Calculated properties

With RPBE, we obtain for Heusler Pd2SnTi an a of 6.522 angstrom. In the lab, it shows a = 6.335 Å (cubic MnCu2Al-type full Heusler, 300 K, powder XRD).

Calculations on B21W5 [P6_3/m] with BLYP yield an a of 9.037 angstrom and a lattice parameter c of 6.472 angstrom.

With r2SCANh, we obtain for AsSb [R3m] an a of 4.037 angstrom and a lattice parameter c of 11.341 angstrom. Experimentally, it has a = 4.066, c = 10.889 Å (single crystal, 295 K, single-crystal X-ray diffraction).

Calculations on dolerophanite (Cu2O5S) with revPBE yield an a of 9.703 angstrom, a lattice parameter b of 6.522 angstrom, a lattice parameter c of 8.167 angstrom and an angle β between lattice vectors a and c of 125.22 degrees. Experimentally, it has a = 9.37, b = 6.319, c = 7.639 Å (on the paper's own axes).

With r2SCAN+D4, we obtain for OSeTh [P4/nmm] an a of 4.030 angstrom and a lattice parameter c of 7.039 angstrom. In experiments on OSeTh (P4/nmm), a = 4.04, c = 7.02 Å (PbFCl type).

Calculations on BaPd(IO3)4 [P1] with optB88-vdW yield an a of 5.728 angstrom, a lattice parameter b of 7.326 angstrom, a lattice parameter c of 8.052 angstrom, an α of 105.62 degrees, an angle β between lattice vectors a and c of 93.71 degrees and a unit cell angle ∠(a, b) of 112.69 degrees.

With LDA, we obtain for Al3Pt2 [P-3m1] an a of 4.174 angstrom and a lattice parameter c of 5.147 angstrom. When Al3Pt2 (P-3m1) is measured, a = 4.208, c = 5.172 Å (Ni2Al3 type).

Calculations on SrCrO4 [P21/c] with HSEsol yield an a of 6.659 angstrom, a lattice parameter b of 7.324 angstrom, a lattice parameter c of 8.498 angstrom and an angle β between lattice vectors a and c of 126.33 degrees. Experiment gives SrCrO4 (P21/c) a = 7.065, b = 7.376, c = 6.741 Å (monazite-type, P21/n setting, powder XRD, on the paper's own axes).

With BLYP, we obtain for Gd-211 (BaCuGd2O5) an a of 12.498 angstrom, a lattice parameter b of 5.825 angstrom and a lattice parameter c of 7.475 angstrom. As measured, BaCuGd2O5 (Pnma) has a = 12.321, b = 5.724, c = 7.226 Å (diffraction, on the paper's own axes).

Calculations on γ-CuI [F-43m] with revPBE yield an a of 6.161 angstrom. Experiment gives it a = 6.04 Å (cF8).

With B3LYP, we obtain for AlLiO6Si2 [C2/c] an a of 9.596 angstrom, a lattice parameter b of 8.445 angstrom, a lattice parameter c of 5.252 angstrom and an angle β between lattice vectors a and c of 110.89 degrees. Experiment gives it a = 9.466, b = 8.394, c = 5.22 Å (295 K, synchrotron powder XRD, on the paper's own axes).

With r²SCAN, we obtain for CeS [Fm-3m] an a of 5.800 angstrom. As measured, it has a = 5.778 Å (diffraction).

With MS2, we obtain for B4La [P4/mbm] an a of 7.265 angstrom and a lattice parameter c of 4.163 angstrom. In the lab, it shows a = 7.325, c = 4.181 Å (UB4 type, single crystal, 293 K, X-ray diffraction).

Calculations on chalcopyrite-type GeP2Zn with r2SCAN0 yield an a of 5.444 angstrom and a lattice parameter c of 10.674 angstrom. In experiments on it, a = 5.46 Å (chalcopyrite, X-ray diffraction).

Calculations on In6S7 [P2_1/m] with r²SCAN yield an a of 9.168 angstrom, a lattice parameter b of 3.906 angstrom, a lattice parameter c of 17.390 angstrom and an angle β between lattice vectors a and c of 101.98 degrees. In the lab, it shows a = 9.088 Å (on the paper's own axes).

With BEEF-vdW, we obtain for fct FePt an a of 2.754 angstrom and a lattice parameter c of 3.776 angstrom. In experiments on FePt (P4/mmm), a = 2.719, c = 3.722 Å (ordered FePt, small tetragonal cell).